First-principles data

compound & symmetry & case & functional & remark & result & experimental value \\
\hline
CaV2SiO6 & C2 & - & PBE+U & - & average volume per atom 12 Å³/atom & - \\
Y2Zr2O5Se2 & I4/mmm, #139 & P = 4 GPa & PBEsol & - & conduction-band effective mass 0.62 m0 & - \\
MnCoPtNi intermetallic & Pmmm, #47 & -2.25% isotropic strain within the (100) plane & PBEsol & - & average Fermi velocity 2.614 10⁵ m/s; maximum site-projected spin moment 2.718 μB; average in-plane normal stress (+ tensile, − compressive) -9.101 GPa & - \\
V6W6Fe intermetallic & R-3m, #166 & - & PBE & - & a 4.916 Å; c-axis length 26.99 Å & - \\
Fe3Co2Ni7 & P-4m2 & - & MEAM (force field) & - & elastic constant C44 107.8 GPa; Voigt-Reuss-Hill Poisson ratio ν_VRH 0.296; polycrystalline longitudinal sound velocity 6.056 km/s; aggregate shear-wave velocity VS 3.258 km/s; Debye temperature ΘD from the average sound velocity 483.3 K & - \\
SnSi3O8 & Cmmm, #65 & uniaxially strained by -0.8% along [001] & LDA & - & average volume per atom 9 Å³/atom & - \\
Ca3GaN3 (calcium gallium nitride) & P4/mmm, #123 & - & optB88-vdW & - & near-Fermi-level density of states (DOS, window half-width ≈ 0.2 eV) 0.233 states/eV per atom & - \\
CsCl-type YCu & - & - & PBEsol & - & near-Fermi-level density of states (DOS, window half-width ≈ 0.2 eV) 0.583 states/eV per atom; average Fermi velocity 5.838 10⁵ m/s; orientationally averaged unscreened plasma frequency 5.230 eV; (ρλ)_avg over directions 11.11 10⁻¹⁶ Ω m² & - \\
anticotunnite sodium sulfide & - & - & PET-OMAD-S (machine-learned potential) & - & average volume per atom 21 Å³/atom & Na2S (Fm-3m): volume = 23.39 Å³/atom (diffraction) \\
chromium(III) chloride (CrCl3) & - & 2D sheet, in the CrBr3 lattice & HSEsol & - & calculated band gap Eg 3.7 eV & - \\
HgZnSeTe & R3m & -1% uniaxial strain along [0001] & PW91 & - & average volume per atom 29 Å³/atom & - \\
cubic perovskite KNiF3 & Pm-3m & +3% biaxial strain in the (001) plane & PBE & - & highest phonon frequency at q = 0 for the cell used in the calculation 445.7 cm⁻¹; maximum site-projected spin moment 1.560 μB; energy difference ΔE with respect to the unstrained lattice 10.43 meV/atom; average in-plane normal stress (+ tensile, − compressive) 3.902 GPa & unstrained KNiF3 (perovskite, Pm-3m): ordered moment = 1.9 μB (for Ni, neutron diffraction) \\
Na2Li2Ta3NbO12 & R3 & - & PBE & doubtful: it includes the strain energy of another functional's geometry & ΔEf -2.6 eV per atom & - \\
CsGeI2Br & Pmmm, #47 & P = 0.5 GPa & PBE & - & average volume per atom 39 Å³/atom & - \\
RuCu2Al intermetallic & P4/mmm, #123 & - & PBE & - & calculated band gap Eg 0.0 eV & - \\
SrCo3Ru4O12 (strontium cobalt ruthenium oxide) & Im-3, #204 & - & r²SCAN & - & net magnetization 0.6 μ_B/atom & - \\